Calculations on rocksalt KF (+3.6% biaxial strain in the (111) plane, other dimensions held) with DFT-PBE yield an ε_s of 8.1. In experiments on unstrained KF (NaCl type, Fm-3m), the static permittivity is 5.5 (infrared reflectivity oscillator fit).
With DFT-PBE, we obtain for HfSiC2 (P3m1) (+0.75% shear strain between [1-100] and [0001]) (remark: doubtful) an ε_s of 16.6.
Calculations on Ba2ZrTiO6 (Fm-3m) (at 10 GPa) with DFT-PBE (remark: doubtful) yield an ε_s of 66.2.
Calculations on Rb2PtF6 (P-3m1) (on the lattice of K2PtF6) with DFT-PBE yield an ε_s of 5.4.
Calculations on AlGaB2N4 (Amm2) with DFT-PBEsol yield an ε_s of 10.4.
Calculations on Al3PAs2 (Cmc2_1) with DFT-PBEsol yield an ε_s of 11.3.
With DFT-PBEsol, we obtain for LiNaO (P4/nmm) (-1.6% biaxial strain in the (001) plane) an ε_s of 9.2.
Calculations on antifluorite Li2Te with DFT-PBE yield an ε_s of 8.6.
With DFT-PBEsol, we obtain for La2O3 (P6/mmm) an ε_s of 19.8. Measurements on La2O3 (P-3m1) find a static permittivity of 30 (approximate value).
With DFT-PBEsol, we obtain for wurtzite AlSb (P63mc) (+4.5% shear strain between [1-100] and [0001]) (remark: doubtful) an ε_s of 13.1. When unstrained AlSb (zincblende, F-43m) is measured, the static permittivity is 11.
Calculations on wurtzite GaN (P63mc) (+1% biaxial strain in the (0001) plane, other dimensions held) with DFT-PBEsol yield an ε_s of 10.8. As measured, unstrained GaN (wurtzite, P63mc) has a static permittivity of 8.9 (298 K).
Calculations on anatase-type ZrO2 (+1.5% uniaxial strain along [001]) with DFT-PBEsol yield an ε_s of 15.3. Experimentally, unstrained ZrO2 (phase not stated) has a static permittivity of 25.
Calculations on Na2SiO3 (Cmc2_1) (+2% biaxial strain in the (010) plane, other dimensions held) with DFT-PBEsol yield an ε_s of 6.0.
With DFT-PBEsol, we obtain for ordered AlP0.75As0.25 (Cm) an ε_s of 10.8.
Calculations on willemite-II Si3N4 (-1.5% biaxial strain in the (001) plane, other dimensions held) with DFT-PBEsol yield an ε_s of 9.6. Experiment gives unstrained Si3N4 (phase not stated) a static permittivity of 7 (microwave).
Calculations on 2H-CuAlO2 (at 15 GPa) with DFT-PBEsol yield an ε_s of 9.6. Experiment gives CuAlO2 (R-3m) at ambient pressure a static permittivity of 9.3 (single crystal, in the basal plane, infrared reflectance and fringe fit).
With DFT-PBEsol, we obtain for cubic SrTiO3 (Pm-3m) (at 6 GPa) (remark: doubtful) an ε_s of 311.2. In experiments on SrTiO3 (Pm-3m) at ambient pressure, the static permittivity is 300 (microwave).
Calculations on MgAl2O4 (R3m) (-1% biaxial strain in the (0001) plane) with DFT-PBE yield an ε_s of 8.7. In experiments on unstrained MgAl2O4 (spinel, Fd-3m), the static permittivity is 8.2 (ceramic, at 1 MHz).
With DFT-PBEsol, we obtain for Al3P2As (P3m1) an ε_s of 10.9.
With PBE+D4, we obtain for ordered AlSe0.5S0.5 (P-6m2) an ε_s of 8.3.
With DFT-PBE, we obtain for cubic BaCl2 an ε_s of 8.4. In experiments on BaCl2 (Pnma), the static permittivity is 11 (anhydrous).
Calculations on ordered In0.75Al0.25P (P-43m) (+2.4% biaxial strain in the (001) plane, other dimensions held) with DFT-r2SCAN yield an ε_s of 12.4.
With DFT-PBE, we obtain for GeSi2O6 (C2) an ε_s of 5.1.
Calculations on CaV2O6 (C2/m) (at 1.5 GPa) with DFT-PBE yield an ε_s of 12.2. Measurements on CaV2O6 (monoclinic, C2/m) at ambient pressure find a static permittivity of 10.2 (ceramic, microwave frequency, 95.5% dense).